Calculated properties

alpha-La2S3 was studied in PBE0, where its E_form equals -2.5 eV atom⁻¹. Experiment gives La2S3 (Pnma) a formation enthalpy of -1184 kJ/mol.

6H-perovskite Ba3ZnSb2O9 was studied in DFT (PBEsol), where its volume equals 14 Å3/atom. In the lab, it shows a volume of 14.29 Å³/atom (diffraction).

YAu2 (space group #139) was studied in MACE-MPA-0 (a learned potential that was trained on PBE), at its own relaxed structure and not DFT's, where its volume equals 22 Å3/atom.

Ni3P (space group #82) was studied in r²SCAN+D4, where its elastic constant C33 equals 306 GPa, its elastic constant C44 equals 71.4 GPa and its elastic constant C66 equals 84.4 GPa.

Within DFT (PBEsol), ReSi (space group P213) is found to have an a of 4.758 angstrom. Measurements on it find a = 4.775 Å (powder).

Within PBE0, Na2In2GeSe6 (space group Cc) is found to have an E_form of -0.8 eV atom⁻¹.

Within BEEF-vdW, NaCl-type RbBr is found to have an E_form of -1.9 eV atom⁻¹. When it is measured, the formation enthalpy is -394 kJ/mol (cubic, 298 K).

Within r²SCAN+D4, orthorhombic Sb2Se3 (space group Pnma) is found to have an ε(0) of 70. Experiment gives it a static permittivity of 110 (at 10 GHz, approximate).

Within OFR2, IrS2 (space group #62) is found to have a calculated bandgap of 0.5 eV. As measured, IrS2 (Pnma) has an optical gap of 0.9 eV (300 K, direct).

Within DFT-LDA, Ti3GeC2 (space group P63/mmc) is found to have a modulus of elasticity in shear (isotropic) of 145 GPa, a tensile modulus (isotropic) of 351 GPa, a Poisson coefficient ν in the isotropic approximation of 0.209, an elastic constant C11 of 397 GPa, an elastic constant C12 of 106 GPa and an elastic constant C13 of 111 GPa. Experiment gives Ti3GeC2 (P63/mmc) a shear modulus of 142 GPa (300 K, ultrasonic pulse echo), a Young's modulus of 347 GPa (polycrystal, 298 K, resonant ultrasound spectroscopy) and a Poisson's ratio of 0.19.

KSi2P3 (space group C2/c) was studied in PBE0, where its E_form equals -0.4 eV atom⁻¹.

Within rVV10, α-Na3SbS4 is found to have an E_form of -0.8 eV atom⁻¹.